DFT results

crystal, space group, case, method, remark, result, observed
Cu3Ni intermetallic, "I4/mmm, tetragonal", +1% uniaxial deformation along [100], GGA-PBEsol, "doubtful: the average over energy may be far from the value at the Fermi level itself, and can even change the other way", DOS near EF (about ±0.2 eV) 0.453 states/eV per atom, -
VCoSi (vanadium cobalt silicide), "Pnma, orthorhombic", -, GGA-PBEsol, "doubtful: the average over energy may be far from the value at the Fermi level itself, and can even change the other way", DOS near EF (about ±0.4 eV) 0.745 states/eV per atom, -
HfSi2 (hafnium silicide), "P6/mmm, hexagonal", -, GGA-PBEsol, -, computed Eg 0.00 eV, "HfSi2 (Cmcm): band gap = 0 eV (metallic, no gap)"
wurtzite GaAs, "P63mc, hexagonal", -, GFN1-xTB (tight binding), -, bulk modulus B0 56 GPa, "GaAs (cubic, F-43m): bulk modulus = 75 GPa"
GeSb, Fm-3m, on the lattice of SnSb, PET-OMat-S (machine-learned potential), -, bulk modulus B0 24 GPa, -
hcp Pd, "P63/mmc, hexagonal", -, GGA-PBEsol, -, ρ_calc 12.10 g/cm^3; mean NN distance 2.718 Å; lattice parameter a 2.718 Å; c 4.563 Å; mean Pd-site bond distance (CN = 12) 2.744 Å, Pd (Fm-3m): density = 12.02 g/cm³ (wrought metal)
Sc3AlN4 (scandium aluminum nitride), "Cmmm, orthorhombic", -, HSE, -, computed minimum direct band gap 1.258 eV, -
GeSiO4, "C2, monoclinic", -, GGA-PBE, -, lattice parameter a 8.994 Å; b-axis lattice constant 5.093 Å; c 8.493 Å; ρ_calc 2.812 g/cm^3; mean NN distance 1.682 Å; interaxial angle β in the conventional cell 91.03 degrees, -
SnSi9 (tin silicide), "I-4m2, tetragonal", -0.5% uniaxial deformation along [001], PBE0, -, computed minimum direct band gap 1.471 eV, -
FeB-type YPt, "Pnma, orthorhombic", +2.4% uniaxial deformation along [001], r²SCAN, -, DOS near EF (about ±0.2 eV) 0.597 states/eV per atom; energy difference ΔE with respect to the unstrained lattice 3.377 meV per atom; tension-positive uniaxial stress 1.954 GPa, -
Cs2BiPb3, R-3m, -, r²SCAN, -, formation energy -0.30 eV atom⁻¹, -
CdSnGe2O7, "C2, monoclinic", -1% uniaxial deformation along [100], GGA-PBEsol, -, hole effective mass (harmonic mean over directions) 2.390 m_e; energy difference ΔE with respect to the unstrained lattice 0.558 meV per atom; tension-positive uniaxial stress -1.263 GPa, -
Sr2TiTaO6 (strontium titanium tantalum oxide), "P4/mmm, tetragonal", -, optB88-vdW, -, DOS near EF (about ±0.2 eV) 0.202 states/eV per atom, -
cubic PbHfO3, -, starting symmetry: Pmmm, GGA-PBEsol, -, min. optical phonon freq. at Γ (imag. as negative) -111.8 cm⁻¹; average electronic part of the relative permittivity 6.706; n∞ (orientational average) 2.590; birefringence (ne − no) 0.000, -
MnNiC2O6, "R-3, rhombohedral", -, PET-OMat-S (machine-learned potential), -, G_Hill 52.90 GPa; modulus of elasticity (Hill average) 136.7 GPa; single-crystal elastic constant C11 225.8 GPa; single-crystal elastic constant C12 80.60 GPa; single-crystal elastic constant C13 69.70 GPa; single-crystal elastic constant C33 131.3 GPa, -
CdMg2ZnO4 (cadmium magnesium zinc oxide), "Pm, monoclinic", +3.38% shear deformation between [010] and [001], PBEsol+D3, -, computed minimum direct band gap 1.423 eV, -
ScAl3O6 (scandium aluminum oxide), "Cm, monoclinic", keeping the ScGa3O6 lattice, HSE, -, computed Eg 5.56 eV, -
MgCd2ZnS4, P3m1, -, HSE06@PBE, -, computed minimum direct band gap 2.685 eV, -
KLiHI, "P4mm, tetragonal", "biaxial ε∥ = +1.5%, (100) plane", PBE+D3(BJ), -, energy difference ΔE with respect to the unstrained lattice 1.813 meV per atom; avg. in-plane stress (+ = tension) 0.706 GPa, -
ZnSiN2, "P-6m2, hexagonal", 6 GPa, LDA, -, average volume per atom 10.7 A^3/atom, -
BiSbNb2Cl16, "C2, monoclinic", "[010] axis strained by +3%, remaining dimensions unchanged", PBE+D3(BJ), -, energy difference ΔE with respect to the unstrained lattice 0.599 meV per atom; tension-positive uniaxial stress 0.410 GPa, -
VTa2NbN4 (vanadium tantalum niobium nitride), "P3m1, trigonal", 4.5 GPa, GGA-PBE, -, DOS near EF (about ±0.2 eV) 0.348 states/eV per atom, -
Ga12P6As3BiSb2, "P1, triclinic", -, GGA-PBEsol, -, formation energy -0.23 eV atom⁻¹, -
alpha-Hf, -, -, GGA-PBEsol, -, DOS near EF (about ±0.2 eV) 0.824 states/eV per atom; average electron speed at the Fermi level 3.499 10⁵ m/s, -
Ir, "Fd-3m, cubic", -, optB88-vdW, -, average volume per atom 15.8 A^3/atom, Ir (Fm-3m): volume = 14.15 Å³/atom (diffraction)
HfZrTi2Se8 (hafnium zirconium titanium selenide), "C222, orthorhombic", "biaxial ε∥ = -0.75%, (010) plane", GGA-PBEsol, -, energy difference ΔE with respect to the unstrained lattice 1.989 meV per atom; avg. in-plane stress (+ = tension) -1.646 GPa, -
YAl4N5, Immm, -, PET-OMAD-S (machine-learned potential), -, min. optical phonon freq. at Γ (imag. as negative) -215.2 cm⁻¹, -
LiSnSb (lithium tin antimonide), "Cmc21, orthorhombic", -, PET-OMAD-S (machine-learned potential), -, bulk modulus B0 36 GPa, -
Sc2InBN4, "Cmmm, orthorhombic", -, r2SCAN+rVV10, -, computed minimum direct band gap 1.048 eV, -
WTaS4, P-6m2, -, rev-vdW-DF2, -, average volume per atom 18.6 A^3/atom, -
HfVMoN3, P3m1, at 4.5 GPa, GGA-PBE, -, lattice parameter a 3.179 Å; c 7.117 Å; ρ_calc 9.796 g/cm^3; mean NN distance 2.085 Å, -
TiPtSe4 (titanium platinum selenide), "P-3m1, trigonal", -, rev-vdW-DF2, -, DOS near EF (about ±0.2 eV) 0.296 states/eV per atom, -